DFT results

DFT (PBE) run on WNi4 (I4/m) finished: ρ = 11.85 g cm⁻³, energy relative to competing phases = -19 meV/atom, E_coh = 5.60 eV per atom, Fermi-level density of states = 0.97 per eV per atom
optB86b-vdW run on POBrCl4 (Cm) finished: ΔH_f = -0.85 eV per atom
r2SCAN meta-GGA run on Ca(BH4)2 (I4/m) finished: magnetic moment = 0.00 μB/atom
HSE06 hybrid DFT run on NaCuTe (P4/nmm) finished: theoretical bandgap = 1.68 eV
r2SCAN+rVV10 run on Ag2PdO2 (Immm) finished: ρ = 8.81 g cm⁻³, energy relative to competing phases = 29 meV/atom, E_coh = 3.64 eV per atom
r2SCAN meta-GGA run on CsClO4 (P4/nbm) finished: V/N = 19.6 A^3/atom [measured: CsClO4 (F-43m): volume 21.01 Å³/atom (diffraction)]
DFT (PBE) run on CrSCl (F-43m) finished: ΔH_f = -0.90 eV per atom
r2SCAN meta-GGA run on Si (P4_2/ncm) finished: theoretical bandgap = 0.99 eV [measured: Si (crystalline, Fd-3m): band gap 1.1 eV]